Calculated properties

Al4NiSc2Ge2 [I4/mmm] | PET-OMat-S (machine-learned potential) (remark: without LO-TO splitting) | highest Γ-point phonon frequency: 359 1/cm
SbSeBr (antimony selenobromide) [P3m1] | optB86b-vdW | atomic volume: 29.7 Å^3/atom
Ga4Pt3MnY2 [P-4m2] | DFT (PBEsol) | lattice parameter a: 4.013 Å | lattice parameter c: 11.02 Å
Ag2K2GeS4 [Fddd] | HSE06 hybrid DFT | heat of formation: -0.77 eV atom⁻¹
PdNbSi [Pnma], (010) surface, d_slab = 9.4 Å | DFT (PBEsol) | density of states N(E) averaged over approximately EF ± 0.2 eV: 0.750 states/eV per atom
AgPdV2S4 [P-3m1], (11-20) surface, d_slab = 7.8 Å | r²SCAN+rVV10 | density of states N(E) averaged over approximately EF ± 0.2 eV: 0.395 states/eV per atom | spin polarization ratio near the Fermi energy: -24.38 % | largest single-site spin moment (m_max): 1.949 μ_B
Rh3GeBi2 [Cmc21], (100) surface, d_slab = 11.6 Å | HSE06 hybrid DFT | density of states N(E) averaged over approximately EF ± 0.2 eV: 0.498 states/eV per atom
Ta4AlGe [I422], As substituting for Ge, 1 in 4 | r2SCAN meta-GGA | lattice parameter a: 6.278 Å | lattice parameter c: 5.122 Å | ⟨dNN⟩ (dopant site, 10-fold coordination): 2.665 Å | lattice volume change on a per-atom basis: -0.112 %
Pb6STe5 [P-1], sodium replacing lead (Na_Pb) (next to 1 S and 5 Te), 1/12 substitution | DFT (PBEsol) (remark: doubtful) | substitutional energy: -0.47 eV
Ga2In3As2Sb3 [C2], germanium replacing arsenic (Ge_As) (next to 4 In), 1/6 substitution | vdW-DF-cx (remark: doubtful: it includes the strain energy of another functional's geometry) | substitutional energy: 0.91 eV
RhIr2Cr [I-4m2], (100) surface, d_slab = 7.5 Å | r²SCAN+rVV10 | work function φ: 5.06 eV
In3ZnPt4Mg4 [P-43m] | SevenNet-l3i5 (machine-learned potential) | atomic volume: 21.0 Å^3/atom
TiAl3 [I4/mmm], Sc substituting for Al (site 2 of 5), 8.33% Sc | r²SCAN+D3(BJ) | density of states N(E) averaged over approximately EF ± 0.4 eV: 0.485 states/eV per atom
PtB (platinum monoboride) [P-3m1] | HSE06 hybrid DFT | density of states N(E) averaged over approximately EF ± 0.2 eV: 0.067 states/eV per atom
A15 Mo3Sn [Pm-3n], Ta substituting for Sn, 1 in 8 | vdW-DF3-opt1 (remark: doubtful: it includes the strain energy of another functional's geometry) | substitutional energy: 0.04 eV
AuPd2Si4 [R-3m], neutral palladium monovacancy (V_Pd), 28-atom supercell, referenced to the pure elements | SevenNet-l3i5 (machine-learned potential) | energy of formation: 1.36 eV
Fe9Mn7 [Pm-3m], molybdenum replacing manganese (Mo_Mn) (site 3 of 3), 1/14 substitution | DFT (PBEsol) | lattice parameter a: 5.579 Å | ⟨dNN⟩ (dopant site, 8-fold coordination): 2.459 Å | lattice volume change on a per-atom basis: 1.599 %
Mn2Ge [I4/mmm], (001) surface, d_slab = 12.3 Å | v2-sregTM | magnetic moment: 1.05 μB per atom
Al4Pt3Rh [R3], lead replacing aluminum (Pb_Al) (next to 6 Al, 5 Pt and 2 Rh), 1/16 substitution | vdW-DF-cx | density of states N(E) averaged over approximately EF ± 0.4 eV: 0.396 states/eV per atom
CoEuGe3 [I4mm], lead replacing germanium (Pb_Ge) (6-fold site), 1/15 substitution | DFT (PBEsol) | density of states N(E) averaged over approximately EF ± 0.4 eV: 1.435 states/eV per atom | spin polarization ratio near the Fermi energy: 72.62 % | M_tot per cell: 33.53 μ_B | largest single-site spin moment (m_max): 6.672 μ_B
Al3Cu7Ag2 [Imm2], (010) surface, d_slab = 11.1 Å | HSE06 hybrid DFT | work function φ: 4.37 eV
Cu3NiSc4 [P4/mmm], (110) surface, d_slab = 6.7 Å | HISS | calculated band gap: 0.00 eV
Cr2ScTe4 [C2/m], (001) surface, d_slab = 18.4 Å | HSE06 hybrid DFT (remark: doubtful: this k-mesh is coarse for a metal) | work function φ: 5.05 eV
ZrPdAs2 [P4/nmm], (100) surface, d_slab = 9.7 Å | rVV10 | work function φ: 4.67 eV
TiBaF5 [C2/c], neutral fluorine monovacancy (V_F) (site 2 of 3), 42-atom supercell, referenced to the pure elements | r²SCAN+D3(BJ) | energy of formation: 6.30 eV
AgRhMg6 [I4/mmm], (100) surface, d_slab = 9.1 Å | HSE06 hybrid DFT | work function φ: 3.87 eV
IrThSi3 [I4mm], (100) surface, d_slab = 6.4 Å | HSEsol (remark: doubtful: it includes the strain energy of another functional's geometry) | surface energy: 1.64 J m⁻²
Sn4NiPd [P4/mmm], (101) surface, d_slab = 11.0 Å | HISS | density of states N(E) averaged over approximately EF ± 0.2 eV: 0.406 states/eV per atom
Pt3PdLu4Si4 [C2] | PET-MAD-S 1.6 (machine-learned potential) | bulk modulus K: 117 GPa
α-sodium antimony disulfide, (001) surface, d_slab = 8.5 Å | DFT-LDA | calculated band gap: 0.71 eV; vs experimental value: bulk NaSbS2 (monoclinic, C2/c): band gap 1.73 eV (powder, 300 K, UV-Vis diffuse reflectance)
CoCdOS [P4/nmm], (101) surface, d_slab = 10.2 Å | r2SCAN meta-GGA | E_vac − E_VBM: 5.07 eV
A15 Ta3Si [Pm-3n] | r2SCAN meta-GGA | D_calc: 14.31 g/cm³ | nearest-neighbor distance averaged over all atoms: 2.624 Å | lattice parameter a: 5.098 Å | mean interatomic distance between tantalum and its 14 nearest neighbouring atoms: 2.962 Å; vs experimental value: Ta3Si (PTi3 type, P42/n): density 14.11 g/cm³